Calculated properties

compound  space group  system  functional  remark  result  observed
BiNbO4  Cmc21  -0.75% biaxial strain in the (001) plane  HSE06  -  calculated minimum vertical band gap 4.009 eV; elastic strain energy 1.345 meV/atom; average in-plane stress (σxx + σyy)/2 (tensile > 0) -1.865 GPa  unstrained BiNbO4 (P-1): band gap 3.36 eV (powder, diffuse reflectance)
Be2 Cd3 Se4 Te1  R3m  -  r²SCAN  -  calculated minimum vertical band gap 0.550 eV  -
Cl1 Ge2 H4 I1 K2  Pm  -  mTASK  -  calculated minimum vertical band gap 3.927 eV  -
Cu1 In1 O6 Si2  R3  +1% isotropic strain within the (0001) plane  evGW0@r²SCAN  -  calculated minimum vertical band gap 2.728 eV  -
NaLaTi2O6 (sodium lanthanum titanium oxide)  P4/mmm  at a pressure of 5 GPa  B3LYP  -  calculated minimum vertical band gap 3.974 eV  -
Ge6SSe4Te  Cm  at 3 GPa  HSE06  -  calculated minimum vertical band gap 0.468 eV  -
W2MoSe6 (tungsten molybdenum selenide)  P-6m2  -  evGW0@r²SCAN  -  calculated minimum vertical band gap 2.051 eV  -
Bi5 S4 Sb1 Te5  P3m1  (0001) biaxial strain, ε∥ = +2%, ε⊥ = 0  HSE06+D3  -  calculated minimum vertical band gap 0.666 eV; elastic strain energy 6.984 meV/atom; average in-plane stress (σxx + σyy)/2 (tensile > 0) 1.820 GPa  -
C6H5BrN2  P-1  at a pressure of 1 GPa  HSE06+D3  -  calculated minimum vertical band gap 3.106 eV  -
RbReO4  I41/a  +2% biaxial strain in the (100) plane  evGW@r²SCAN  -  calculated minimum vertical band gap 8.430 eV  -
Pt1 S3 Se3 Sn2  P3m1  -  r²SCAN+D3(BJ)  -  calculated minimum vertical band gap 1.449 eV  -
Ca3In2As4 (calcium indium arsenide)  C2/m  -  HSE06  -  calculated minimum vertical band gap 1.055 eV; reciprocal of the direction-averaged inverse hole effective mass 0.533 m0  -
Cd2 Mg4 S3 Se3  P1  -  HSE06  -  calculated minimum vertical band gap 3.087 eV  -
cubic BN  -  +1% isotropic strain within the (111) plane  LDA  -  calculated minimum vertical band gap 8.629 eV  BN (hexagonal (layered), P63/mmc): smallest direct gap 6.42 eV (film, 300 K, photocurrent excitation spectroscopy)
SnSi3  P-4m2  -  HSE06  -  calculated minimum vertical band gap 0.658 eV  -
As6 B4 Ga1 In1  Cm  uniaxial [001] strain of -1%  TASK  -  calculated minimum vertical band gap 1.111 eV  -
C2H12Tl2N2  P2_1/c  -  B3PW91  -  calculated minimum vertical band gap 5.069 eV  -
As2 Bi1 Cd4 K4 Sb1  I4mm  -3.6% isotropic strain within the (110) plane  r²SCAN  -  calculated minimum vertical band gap 0.204 eV  -
Ag1 S2 Sb1  Pnma  +1% isotropic strain within the (010) plane  DD-r²SCANH  -  calculated minimum vertical band gap 1.955 eV  unstrained Ag1 S2 Sb1 (miargyrite, monoclinic, Cc): band gap 1.72 eV (powder, diffuse reflectance spectroscopy)
RbAuF6 (rubidium gold fluoride)  R-3m  -  ωB97X  -  calculated minimum vertical band gap 9.841 eV  -
Mg3S2Te  P-3m1  -  LDA  doubtful: the gap is so narrow that the bands may be crossed or inverted  calculated minimum vertical band gap 0.823 eV  -
Pb2SnS3  Amm2  -0.5% uniaxial strain along [001]  HSE06  -  calculated minimum vertical band gap 1.202 eV  -
Ca2 Sb2 Se1 Sr2  I4/mmm  -  HSE06  -  calculated minimum vertical band gap 1.586 eV; reciprocal of the direction-averaged inverse hole effective mass 0.331 m0  -
ST12 Si  -  -  LDA  -  calculated minimum vertical band gap 1.296 eV  Si (Fd-3m): smallest direct gap 3.38 eV (298 K, approximate, transition at zone centre, electromodulation reflectance)
β-BeO  -  +2% isotropic strain within the (100) plane  r²SCAN  -  calculated minimum vertical band gap 7.790 eV  unstrained BeO (wurtzite, P63mc): band gap 10.6 eV
zircon LuVO4  -  +3% isotropic strain within the (001) plane  HSE12s  -  calculated minimum vertical band gap 4.895 eV  unstrained LuVO4 (I41/amd): band gap 3.79 eV (normal-incidence reflectance maximum)
Ge1 S2  P4_2/nmc  +3% [001] uniaxial strain, lateral dimensions fixed  r²SCAN0  -  calculated minimum vertical band gap 3.613 eV  -
Y2PtZnO6 (yttrium platinum zinc oxide)  R-3  -  mTASK  -  calculated minimum vertical band gap 2.797 eV  -
KAlTe2  P42/m  -1.5% biaxial strain in the (001) plane  GW (G0W0@r²SCAN)  -  calculated minimum vertical band gap 4.114 eV  -
In2Ga3P5  Cm  -1.2% uniaxial strain along [010]  r²SCAN  -  calculated minimum vertical band gap 1.568 eV  Ga0.6In0.4P (alloy, F-43m): band gap 1.85 eV (approximate; 30-35 nm film made by In ion implantation of GaP(111) and annealing)
SnGe4SeTe4  I4/mmm  -  LDA  -  calculated minimum vertical band gap 0.199 eV  -
WSnO4  Pnna  +1.2% shear strain between [010] and [001]  HSE06  doubtful: the differences between the cells may be largely numerical noise or rounding  calculated minimum vertical band gap 2.210 eV  unstrained WSnO4 (β, cubic, P213): band gap 2.6 eV